First-principles data

## PbZnS2 (11-20) surface (space group R3m), t_film = 5.8 Å
r2SCAN results
specific surface energy: 0.36 J/m2

## NaBeAs (11-20) surface (space group P6_3/mmc), t_film = 7.6 Å
BLYP results
specific surface energy: 0.61 J/m2

## InGaAl2O6 (space group R3), Cd-on-Ga substitution, 1/4 substitution
SevenNet-l3i5 (machine-learned potential) results
substitutional energy: 3.21 eV

## PtGa, (110) film, about 10 Å thick
PBEsol results
WF: 4.76 eV

## Cd2ZnTe3 (11-20) surface (space group P3m1), t_film = 4.5 Å
PBE+D3(BJ) results
conduction band minimum below the vacuum level: 3.22 eV

## CeO2 (space group I4/mmm), N-on-O substitution, biaxial ε∥ = +1.6% on (001), doping level 1/16
r²SCAN+rVV10 results
total spin moment per cell: 1 μB
maximum local spin moment: 0.541 μB

## CoNiSi4 (space group R-3m)
r2SCAN results
DOS within ~0.4 eV of EF: 0.162 states/eV per atom

## SnGePCl (space group Pmn21), sheet, 2 layers
LDA results
E_vac − E_VBM: 5.64 eV

## In2GaN3 (space group P3m1), neutral Ga interstitial, simulation box of 36 atoms
HSE06 results
remark: doubtful
calculated maximum bandgap in the neighbourhood of the Fermi energy: 1.135 eV
total spin moment per cell: 0.498 μB
maximum local spin moment: 0.075 μB

## BN (space group Fmm2)
LDA results
volume per atom: 8.6 Å³/atom
measured: BN (F-43m): volume = 5.91 Å³/atom (diffraction)

## ordered Hf0.6Zr0.4C (space group R-3m), N-on-C substitution (next to 6 Zr), with 6.67% nitrogen
PBEsol results
DOS within ~0.4 eV of EF: 0.155 states/eV per atom

## Nb2CO (space group R-3m), neutral O vacancy, 28-atom cell, chemical potentials of the pure elements
PBEsol results
formation energy E_f: 3.01 eV

## ordered Mg0.2Zn0.8S (space group Imm2)
r2SCAN results
ΔEf: -1.12 eV atom⁻¹

## Ga2Ta3 (100) surface (space group P4/mbm), t_film = 6.8 Å
RPBE results
remark: doubtful: it includes the strain energy of another functional's geometry
specific surface energy: 2.37 J/m2

## perovskite BaZrS3 (space group Pnma), (100) surface, 3.5 Å film
r2SCAN results
E_vac − E_VBM: 5.01 eV

## ordered Hf0.5Zr0.5O2 (010) surface (space group P2_1/m), t_film = 3.6 Å
HSE06@PBE results
conduction band minimum below the vacuum level: 1.82 eV

## Mg2Cd2HgTe5 (space group R3m)
MACE-MPA-0 (machine-learned potential) results
ΔEf: -0.59 eV atom⁻¹

## rock-salt ZrN (space group Fm-3m), C substituting for N, 1 in 16
LDA results
remark: doubtful: it includes the strain energy of another functional's geometry
substitutional energy: 2.32 eV

## AuHO2 (space group Pmn2_1), two-dimensional crystal, 1L
HSE06@PBE results
calculated direct band gap: 3.379 eV

## Zr4Ti4N5 (space group P-4m2), C substituting for N (next to 2 Ti and 4 Zr), 10% C
LDA results
DOS within ~0.4 eV of EF: 0.596 states/eV per atom

## InAl3O6 (space group R3), neutral In vacancy, 40-atom cell, from the pure elements
PBE results
formation energy E_f: 7.27 eV

## delta′-Ti2N (101) surface, t_film = 11.2 Å
PW91 results
density of states at the Fermi level: 0.767 states/eV per atom

## Pd (space group Fm-3m)
MEAM (force field) results
isotropic shear modulus μ (Hill approximation): 49.76 GPa
Hill-averaged Young's modulus: 137.6 GPa
elastic stiffness constant C11: 234.7 GPa
elastic stiffness constant C12: 176.8 GPa
elastic stiffness constant C44: 71.53 GPa
VRH Poisson's ratio: 0.383
measured: shear modulus = 48.3 GPa, Young's modulus = 117 GPa (fcc), C11 = 221 GPa (fcc, single crystal), C12 = 176 GPa (single crystal, 300 K), C44 = 71.7 GPa (at room temperature, on a single crystal), Poisson's ratio = 0.3893 (cubic, 298 K)

## ZrPtSSe3 (space group P3m1), neutral S-on-Se antisite defect (site 2 of 3), 24-atom cell, chemical potentials of the pure elements
PET-OMat-S (machine-learned potential) results
remark: doubtful: it includes the strain energy of another functional's geometry
formation energy E_f: -0.36 eV